We ran HISS on triclinic Cr3 S5 Se1 V1 (space group P1) (remark: not the ground state) and found that its V/N is 18.2 A^3/atom. We ran r2SCAN on monoclinic Pb1 S2 Se2 Sn2 Zn1 (space group P2/m) and found that its density ρ is 6.121 g/cm3, its ⟨d<sub>NN</sub>⟩ is 2.702 Å, its cell parameter a is 6.964 Å, its b-axis length is 4.203 Å, its lattice parameter c is 7.091 Å and its interaxial angle β in the conventional cell is 106.9 °. We ran HSE06 on tetragonal B2 N1 Sb1 (space group I-42d) and found that its computed E<sub>g</sub> is 1.92 eV. We ran HSE06 on monoclinic Br1 Ca4 Cl1 H6 (space group C2/m) (+1.5% (010) biaxial strain) and found that its computed direct band gap is 2.813 eV. We ran r2SCAN on delta′-Ti2N (space group I41/amd) (remark: without LO-TO splitting) and found that its highest Γ-point phonon frequency is 634 cm-1. We ran PET-MAD-S 1.6 (machine-learned potential) on tetragonal Cs1 H2 Na1 Pd1 (space group I4mm) (remark: without LO-TO splitting) and found that its highest Γ-point phonon frequency is 1728 cm-1. We ran PBEsol on Pb3Sn2S5 (space group Immm) (remark: without LO-TO splitting) and found that its highest Γ-point phonon frequency is 228 cm-1. When ScAgGa (space group P-6m2) is calculated with r2SCAN, the V/N is 18.4 A^3/atom. We ran PBEsol on monoclinic Ga2 In2 N3 Sb1 (space group Pm) and found that its near-Fermi-level density of states (DOS, window half-width ≈ 0.4 eV) is 0.145 states/eV per atom, its arithmetic mean of the Voigt and Reuss shear moduli is 37.64 GPa, its Young's modulus (Voigt–Reuss–Hill average) is 100.7 GPa, its isotropic Poisson ratio (VRH) is 0.338, its polycrystalline longitudinal sound velocity is 4.843 km/s and its transverse elastic wave velocity in the polycrystal is 2.398 km/s. We ran optPBE-vdW on monoclinic Cr1 Ge4 V3 Zr4 (space group C2/m) (under 10 GPa) and found that its near-Fermi-level density of states (DOS, window half-width ≈ 0.4 eV) is 0.515 states/eV per atom. We ran PBEsol on MgAu5As (space group P4/mmm) and found that its computed E<sub>g</sub> is 0.00 eV. We ran r2SCAN on orthorhombic C2 Ca3 Se1 Si1 (space group Cmmm) and found that its effective mass of electrons is 0.30 m_e. When orthorhombic B1 Pd2 (space group Pnnm) (uniaxially strained by +1% along [001]) is calculated with PBEsol, the minimum optical phonon frequency ω<sub>min</sub> at the Γ point (imaginary modes negative) is 99.61 cm-1. We ran r2SCAN on tetragonal ordered InP<sub>0.8</sub>As<sub>0.2</sub> (space group I-4m2) and found that its transverse elastic wave velocity in the polycrystal is 2.616 km/s and its Debye temperature derived from elastic moduli is 292.1 K. When monoclinic Al1 La1 Zn1 (space group C2/m) is calculated with PBEsol (remark: doubtful), the intraband plasma frequency ω<sub>p</sub> (isotropic average) is 3.430 eV. We ran PBEsol on B5N2As3 (space group R3m) and found that its ΔH<sub>f</sub> is 0.12 eV/atom. We ran HSE06 on cubic Co1 Rh7 (space group Fm-3m) (remark: not the ground state) and found that its computed E<sub>g</sub> is 0.00 eV. We ran TASK on rhombohedral Ni1 O3 Si1 (space group R-3) (-2.25% uniaxial deformation along [0001], cell otherwise fixed) and found that its magnetic moment is 0.40 μ_B/atom. When orthorhombic Ge1 Ti5 (space group Cmmm) is calculated with LDA, the V/N is 15.4 A^3/atom. We ran HSE06 on tetragonal Ga2 Mo1 Ta2 V1 (space group P-4m2) (remark: without LO-TO splitting) and found that its highest Γ-point phonon frequency is 312 cm-1. When orthorhombic Br4 Cs3 Fr1 (space group Cmmm) is calculated with PBEsol (remark: without LO-TO splitting), the highest Γ-point phonon frequency is 84 cm-1. We ran r2SCAN+D3(BJ) on tetragonal Cu1 O2 Sc1 (space group P-42<sub>1</sub>m) and found that its ΔH<sub>f</sub> is -2.38 eV/atom. When AgAl2S3I (space group Cm) is calculated with PBEsol, the effective mass of electrons is 0.24 m_e. We ran r2SCAN on hexagonal Co1 Rh1 Ta1 (space group P6<sub>3</sub>/mmc) (remark: without LO-TO splitting) and found that its highest Γ-point phonon frequency is 261 cm-1. When trigonal Al4 As3 In2 N3 (space group P3m1) (lattice parameters set to Ga<sub>2</sub>Al<sub>4</sub>N<sub>3</sub>As<sub>3</sub> values) is calculated with PET-MAD-S 1.6 (machine-learned potential), the minimum optical phonon frequency ω<sub>min</sub> at the Γ point (imaginary modes negative) is 20.93 cm-1. When tetragonal B1 Mg3 N3 (space group P4/mmm) (uniaxially strained by +2.4% along [001]) is calculated with MS0, the V/N is 10.8 A^3/atom. Measurements on unstrained B1 Mg3 N3 (P63/mmc) find a volume of 12.46 Å³/atom (diffraction). We ran r2SCAN+rVV10 on rhombohedral Au1 O3 V1 (space group R-3) and found that its ΔH<sub>f</sub> is -1.56 eV/atom. When orthorhombic Ag1 Na2 Rb1 S2 (space group Pnnm) is calculated with HSE06, the effective mass of electrons is 0.46 m_e. When rhombohedral Ba1 Bi1 Br1 Mg1 (space group R-3m) is calculated with r2SCAN, the density ρ is 5.188 g/cm3, the ⟨d<sub>NN</sub>⟩ is 3.075 Å, the cell parameter a is 4.989 Å, the lattice parameter c is 40.13 Å and the mean bond length between the Mg site and its 4 nearest neighbours is 3.003 Å. We ran HSE06 on trigonal Ga5 In1 Sb6 (space group P3m1) and found that its computed E<sub>g</sub> is 0.41 eV. When Ag4Cl3Br (space group I-42m) is calculated with r2SCAN, the direction-averaged hole mass m<sub>h</sub> (harmonic mean) is 0.851 m_e. We ran r2SCAN+SOC on rhombohedral Ag1 La1 Ni1 Zn1 (space group R3m) (lattice parameters set to LaRhNiZn values) and found that its near-Fermi-level density of states (DOS, window half-width ≈ 0.2 eV) is 0.581 states/eV per atom and its mean Fermi velocity ⟨v<sub>F</sub>⟩ is 4.467 10⁵ m/s.